First-principles data

Formula & Space group & System & Method & Remark & Result & expt. \\
\hline
Zr-Nb-Co compound ZrNb$_3$Co & R3m, No. 160 & - & DFT (PBEsol) & - & volume 16.5 Å³ per atom & - \\
Ga$_4$BP$_5$ & R3m, No. 160 & under an applied pressure of 3 GPa & r2SCAN+D3(BJ) & - & hole mass (harmonic mean over directions) 0.241 m_e & - \\
FeB-type hafnium monosilicide & - & - & MACE-MPA-0 (machine-learned potential) & - & volume 17.0 Å³ per atom & volume 16.97 Å³/atom (diffraction) \\
ZnCuAg3 & Cm & on the lattice of ZnAuAg3 & DFT (PBEsol) & - & calculated band gap 0.00 eV & - \\
Ta-W-Mo compound Ta$_2$W$_3$Mo$_4$ & P$\bar{3}$m1, No. 164 & - & DFT (PBEsol) & - & lattice constant a 4.467 Å; lattice constant c 8.269 Å; density 15.07 g/cm³; mean distance to the nearest neighbour 2.715 Å & - \\
B$_2$AsSb & Aem2, No. 39 & - & hybrid DFT (HSE06) & - & calculated smallest direct gap 1.512 eV & - \\
Fe-Zn-Al compound FeZn$_2$Al$_6$ & P$\bar{6}$2m, No. 189 & -1% biaxial strain parallel to (0001) & DFT (r2SCAN) & - & density of states within about 0.2 eV of the Fermi level 0.372 states/eV per atom; energy relative to the unstrained cell 2.263 meV/atom; mean in-plane stress, positive in tension -2.405 GPa & - \\
GaIn$_5$As$_3$Sb$_3$ & P3m1, No. 156 & - & DFT (r2SCAN) & - & calculated band gap 0.00 eV & - \\
Cu2CdSiS4 & Ama2 & - & DFT (LDA) & - & calculated band gap 0.00 eV & Cu2CdSiS4 (orthorhombic, Pmn21): band gap 2.45 eV \\
Y-Zr-Ir compound Y$_2$ZrIr$_3$ & P4/mmm, No. 123 & - & hybrid DFT (HSE06) & - & calculated band gap 0.00 eV & - \\
BaMg2Au2 & I4/mmm & +0.75% uniaxial strain along [001] & DFT (r2SCAN) & - & density of states within about 0.2 eV of the Fermi level 0.436 states/eV per atom; energy relative to the unstrained cell 0.132 meV/atom; uniaxial stress, positive in tension 0.321 GPa & - \\
SiMnSe$_4$ & C2/m, No. 12 & constrained to the TiMnSe$_4$ lattice & DFT (PBEsol) & - & net moment 0.48 μB per atom & - \\
SiO2 & I41/amd & - & hybrid DFT (HSE06) & - & calculated band gap 8.46 eV & SiO2 (quartz, P3121): band gap 9.0 eV (approximate) \\
Ta-Pd compound Ta$_7$Pd$_6$ & R$\bar{3}$m, No. 166 & - & EAM (force field) & - & volume 17.4 Å³ per atom & - \\
Ag-Pt-Bi compound Ag$_4$Pt$_4$Bi & I4/mmm, No. 139 & - & r2SCAN-L & - & density of states within about 0.2 eV of the Fermi level 0.502 states/eV per atom & - \\
C$_{14}$H$_{10}$N$_4$S$_4$ & C2/m, No. 12 & - & HISS & - & calculated band gap 0.00 eV & - \\
C6At6 & P21/c & - & rVV10 & - & elastic Debye temperature 143.2 K & - \\
distrontium stannate & P4$_2$/ncm, No. 138 & +1.2% biaxial strain parallel to (001) & hybrid DFT (HSE06) & - & calculated band gap 4.42 eV & unstrained Sr2SnO4 (Cmce): optical gap 4.6 eV (roughly, at an unstated temperature, by optical absorption) \\
titanium chromium carbide (Ti$_2$Cr$_2$C$_3$) & R3m, No. 160 & - & MACE-MPA-0 (machine-learned potential) & - & lowest optical phonon at the zone centre (negative if imaginary) 106.9 cm⁻¹ & - \\
niobium germanide (Nb$_7$Ge) & I4/mmm, No. 139 & - & DFT (r2SCAN) & - & density 8.498 g/cm³; mean distance to the nearest neighbour 2.834 Å; lattice constant a 4.653 Å; lattice constant c 13.05 Å; mean distance from the Ge site to its 8 nearest neighbours 2.853 Å & - \\
FrLi3S2 & P-3m1 & - & vdW-DF2 & - & elastic constant C13 7.37 GPa; elastic constant C33 10.08 GPa; elastic constant C44 6.93 GPa; Poisson's ratio (Hill average) 0.292; longitudinal speed of sound in a polycrystal 2.485 km/s; transverse speed of sound in a polycrystal 1.347 km/s & - \\
sodium gold manganese telluride (NaAu$_3$MnTe$_4$) & P$\bar{4}$3m, No. 215 & - & rMS-RPBEl & - & volume 30.3 Å³ per atom & - \\
beryllium copper gallium selenide (BeCuGaSe$_3$) & Cc, No. 9 & - & PET-OMat-S+D3(BJ) (machine-learned potential) & - & shear modulus (Hill average) 34.00 GPa; Young's modulus (Hill average) 88.11 GPa; highest zone-centre vibration of the computed cell 519.6 cm⁻¹; energy relative to the Cm order with 71% unlike pairs -0.741 meV/atom; Poisson's ratio (Hill average) 0.296; longitudinal speed of sound in a polycrystal 4.712 km/s & - \\
Hg$_3$STe$_2$ & Imm2, No. 44 & - & DFT (r2SCAN) & - & shear modulus (Hill average) 14.04 GPa; Young's modulus (Hill average) 38.11 GPa; Poisson's ratio (Hill average) 0.357; longitudinal speed of sound in a polycrystal 2.876 km/s; transverse speed of sound in a polycrystal 1.355 km/s; elastic Debye temperature 142.8 K & - \\
Nb-Ir-Ga compound Nb$_2$IrGa$_3$ & R$\bar{3}$m, No. 166 & - & r2SCAN+SOC & doubtful: it includes the strain energy of another functional's geometry & energy of formation -0.46 eV per atom & - \\
chalcopyrite-type ZGP & - & +3% [110] uniaxial strain & PET-OMAD-S (machine-learned potential) & - & energy relative to the unstrained cell 6.576 meV/atom; uniaxial stress, positive in tension 3.472 GPa & - \\
Ni-Ir-Co compound Ni$_6$IrCo & P4/mmm, No. 123 & - & DFT (r2SCAN) & - & density of states within about 0.2 eV of the Fermi level 1.232 states/eV per atom; spin polarisation near the Fermi level -72.88 %; largest spin moment on one atom 1.976 μB & - \\
Ti-Cu compound Ti$_2$Cu$_3$ & I4/mmm, No. 139 & sheared by +1.5% between the [001] and [100] axes & DFT (r2SCAN) & - & calculated band gap 0.00 eV & - \\
titanium vanadium chromium nitride (TiVCr$_2$N$_4$) & Pmmm, No. 47 & - & OFR2 & doubtful & net moment 0.50 μB per atom & - \\
Chevrel-phase Mo$_3$S$_4$ & - & -2.25% [1$\bar{1}$00] uniaxial strain & BEEF-vdW & - & energy relative to the unstrained cell 2.250 meV/atom; uniaxial stress, positive in tension -1.508 GPa & - \\
iron nickel arsenide (Fe$_2$Ni$_9$As) & P4/mmm, No. 123 & - & DFT (r2SCAN) & - & volume 11.0 Å³ per atom & - \\
C$_{12}$H$_{10}$Cl$_2$CdN$_2$O$_4$ & P$\bar{1}$, No. 2 & - & HSE06+D3(BJ) & doubtful & hole mass (harmonic mean over directions) 1.695 m_e & - \\